HISS predicts that a Re-on-Hf substitution (ReHf) in 1T-HfSe2 (1 out of 18) has a theoretical maximum bandgap in the neighbourhood of the Fermi energy of 1.465 eV, a theoretical gap between the highest occupied and lowest unoccupied levels of 1.465 eV, a total magnetic moment per cell of 3 μ_B and a largest local magnetic moment (spin contribution) of 2.289 μ_B. Experimentally, undoped HfSe2 (P-3m1) has a band gap of 1.13 eV.
hybrid DFT (HSE06) gives the neutral O vacancy (VO) (site 3 of 3) in BaCoO8S2 in C2/m (supercell of 36 atoms) a theoretical maximum bandgap in the neighbourhood of the Fermi energy of 4.458 eV, a theoretical gap between the highest occupied and lowest unoccupied levels of 4.458 eV, a total magnetic moment per cell of 9 μ_B and a largest local magnetic moment (spin contribution) of 2.713 μ_B.
DFT (r2SCAN) gives a Rh-on-Ge substitution (RhGe) in phenacite-type Ge3N4 (1 out of 18) a theoretical maximum bandgap in the neighbourhood of the Fermi energy of 0.676 eV and a theoretical gap between the highest occupied and lowest unoccupied levels of 0.676 eV.
hybrid DFT (HSE06) gives AgS4ScSn in Imma a theoretical maximum bandgap in the neighbourhood of the Fermi energy of 0.967 eV and a theoretical gap between the highest occupied and lowest unoccupied levels of 0.967 eV.
DFT (r2SCAN) gives C substituting for N in InBN2 in I-42d (1 in 16) a theoretical maximum bandgap in the neighbourhood of the Fermi energy of 1.215 eV and a theoretical gap between the highest occupied and lowest unoccupied levels of 0.704 eV.
hybrid DFT (HSE06) gives the neutral In vacancy (VIn) in ordered Sc0.5In0.25Al0.25N in P4/mmm (supercell of 32 atoms) (remark: doubtful: differences from other cells or methods may come from unequal k-meshes, smearings or other settings) a theoretical maximum bandgap in the neighbourhood of the Fermi energy of 1.597 eV, a total magnetic moment per cell of 0.250 μ_B and a largest local magnetic moment (spin contribution) of 0.071 μ_B.
DFT (r2SCAN) predicts that a Zn-on-In substitution (ZnIn) in ordered In0.4Ga0.4Al0.2As in I-4m2 (1 out of 6) has a theoretical maximum bandgap in the neighbourhood of the Fermi energy of 0.800 eV and a theoretical gap between the highest occupied and lowest unoccupied levels of 0.000 eV.
hybrid DFT (HSE06) gives a Si-on-P substitution (SiP) in mazorite (Ba3O8P2) (1 out of 8) a theoretical maximum bandgap in the neighbourhood of the Fermi energy of 5.836 eV, a total magnetic moment per cell of 1 μ_B and a largest local magnetic moment (spin contribution) of 0.521 μ_B.
r2SCANh predicts that Cd substituting for Ge in kesterite Cu2ZnGeS4 in I-4 (1 in 4) has a theoretical maximum bandgap in the neighbourhood of the Fermi energy of 1.209 eV and a theoretical gap between the highest occupied and lowest unoccupied levels of 0.000 eV. In experiments on undoped Cu2ZnGeS4 (I-4), the band gap is 2.07 eV (300 K, optical transmission).
DFT (PBEsol) gives Te substituting for As (site 1 of 2) in Al2PAs in C222 (1 in 12) a theoretical maximum bandgap in the neighbourhood of the Fermi energy of 1.322 eV and a theoretical gap between the highest occupied and lowest unoccupied levels of 0.000 eV.
DFT (PBEsol) gives a Cr-on-Mn substitution (CrMn) in LiMnO4 in Cmcm (x_Cr = 16.7%) (remark: doubtful) a theoretical maximum bandgap in the neighbourhood of the Fermi energy of 1.399 eV.
HISS gives Sb substituting for Bi in LiBaBi in P63/mmc (1 in 8) a theoretical maximum bandgap in the neighbourhood of the Fermi energy of 1.323 eV and a theoretical gap between the highest occupied and lowest unoccupied levels of 1.323 eV.
hybrid DFT (HSE06) predicts that a 2D sheet of ordered ScSbSe1.5Te1.5 has a theoretical maximum bandgap in the neighbourhood of the Fermi energy of 1.238 eV and a theoretical gap between the highest occupied and lowest unoccupied levels of 1.238 eV.
LDA+U predicts that the neutral Ni vacancy (VNi) in FHNiO in R3m (supercell of 28 atoms) has a theoretical maximum bandgap in the neighbourhood of the Fermi energy of 3.122 eV and a theoretical gap between the highest occupied and lowest unoccupied levels of 0.070 eV.
DFT (PBEsol) gives Rb2KCoH6 in Fm-3m a theoretical maximum bandgap in the neighbourhood of the Fermi energy of 1.780 eV and a theoretical gap between the highest occupied and lowest unoccupied levels of 1.780 eV.
r2SCAN+rVV10 predicts that Ag substituting for Na (site 1 of 2) in Na2TlSbI6 in R3 (1 in 8) has a theoretical maximum bandgap in the neighbourhood of the Fermi energy of 2.131 eV and a theoretical gap between the highest occupied and lowest unoccupied levels of 2.131 eV.
B3LYP predicts that the neutral Na vacancy (VNa) in BK2NaP2 in C2/m (supercell of 36 atoms) (remark: doubtful: the k-mesh, or the interpolation on it, may be too coarse) has a theoretical maximum bandgap in the neighbourhood of the Fermi energy of 2.207 eV, a total magnetic moment per cell of 1 μ_B and a largest local magnetic moment (spin contribution) of 0.096 μ_B.
WC gives BeLi2SiTe4 in I-4 a theoretical maximum bandgap in the neighbourhood of the Fermi energy of 1.357 eV and a theoretical gap between the highest occupied and lowest unoccupied levels of 1.357 eV.
DD-r2SCANH predicts that akimotoite (MgO3Si) in R-3 has a theoretical maximum bandgap in the neighbourhood of the Fermi energy of 10.23 eV and a theoretical gap between the highest occupied and lowest unoccupied levels of 10.23 eV. In the lab, MgO3Si (enstatite, Pbca) shows a band gap of 8.8 eV (300 K, normal-incidence specular reflectance).
hybrid DFT (HSE06) gives Ag4CdGe2S7 in Cc a theoretical maximum bandgap in the neighbourhood of the Fermi energy of 1.865 eV and a theoretical gap between the highest occupied and lowest unoccupied levels of 1.865 eV.
HISS+SOC gives a vanadium-on-Nb substitution in a sheet of Br2NbO (1 out of 8) a theoretical maximum bandgap in the neighbourhood of the Fermi energy of 2.434 eV and a theoretical gap between the highest occupied and lowest unoccupied levels of 2.434 eV.
hybrid DFT (HSE06) gives an As-on-Sb substitution (AsSb) in ordered InP0.75Sb0.25 in Amm2 (1 out of 4) a theoretical maximum bandgap in the neighbourhood of the Fermi energy of 0.665 eV and a theoretical gap between the highest occupied and lowest unoccupied levels of 0.665 eV.
DFT (r2SCAN) gives Cd5HgSe3Te3 in P3m1 a theoretical maximum bandgap in the neighbourhood of the Fermi energy of 0.216 eV and a theoretical gap between the highest occupied and lowest unoccupied levels of 0.216 eV.
DFT (PBEsol) gives a Pd-on-Sc substitution (PdSc) in thortveitite (O7Sc2Si2) in C2/m (x_Pd = 25%) a theoretical maximum bandgap in the neighbourhood of the Fermi energy of 2.138 eV and a theoretical gap between the highest occupied and lowest unoccupied levels of 0.186 eV.
hybrid DFT (HSE06) gives As substituting for Se in Pb4S3Se in Pmmm (1 in 4) a theoretical maximum bandgap in the neighbourhood of the Fermi energy of 0.530 eV and a theoretical gap between the highest occupied and lowest unoccupied levels of 0.000 eV.
hybrid DFT (HSE06) predicts that a neutral Ga interstitial in In6GaSb7 in P1 (28-atom cell) has a theoretical maximum bandgap in the neighbourhood of the Fermi energy of 0.405 eV and a theoretical gap between the highest occupied and lowest unoccupied levels of 0.000 eV.
r2SCANh predicts that a Ga-on-Ag substitution (GaAg) in chalcopyrite AgInS2 in I-42d (1 out of 8) (remark: doubtful) has a theoretical maximum bandgap in the neighbourhood of the Fermi energy of 0.509 eV. Measurements on undoped AgInS2 (chalcopyrite, I-42d) find a band gap of 1.9 eV.
B3PW91 gives a Bi-on-Cd substitution (BiCd) (next to 3 S and 1 Se) in ordered Mg0.25Cd0.75S0.75Se0.25 in P1 (1 out of 12) a theoretical maximum bandgap in the neighbourhood of the Fermi energy of 1.455 eV, a theoretical gap between the highest occupied and lowest unoccupied levels of 1.194 eV, a total magnetic moment per cell of 1 μ_B and a largest local magnetic moment (spin contribution) of 0.358 μ_B.
DFT (PBEsol) gives Bi substituting for Sr in orthorhombic SrSnO3 in Pnma (1 in 8) a theoretical maximum bandgap in the neighbourhood of the Fermi energy of 1.957 eV and a theoretical gap between the highest occupied and lowest unoccupied levels of 0.000 eV. As measured, undoped SrSnO3 (Pnma) has a band gap of 4.1 eV.
hybrid DFT (HSE06) predicts that a neutral Cd-on-Zn antisite defect (CdZn) (site 1 of 3) in ordered Cd0.4Zn0.6S0.6Se0.4 in Cm (supercell of 30 atoms) has a theoretical maximum bandgap in the neighbourhood of the Fermi energy of 1.737 eV and a theoretical gap between the highest occupied and lowest unoccupied levels of 1.737 eV.
hybrid DFT (HSE06) gives a neutral Rh-on-Li antisite defect (RhLi) in layered LiO2Rh (supercell of 28 atoms) a theoretical maximum bandgap in the neighbourhood of the Fermi energy of 2.017 eV, a theoretical gap between the highest occupied and lowest unoccupied levels of 2.017 eV, a total magnetic moment per cell of 2 μ_B and a largest local magnetic moment (spin contribution) of 1.466 μ_B.
PBEsol0 predicts that θ-Al2O3 in C2/m has a theoretical maximum bandgap in the neighbourhood of the Fermi energy of 7.217 eV and a theoretical gap between the highest occupied and lowest unoccupied levels of 7.217 eV. Experiment gives it a band gap of 7.4 eV (θ).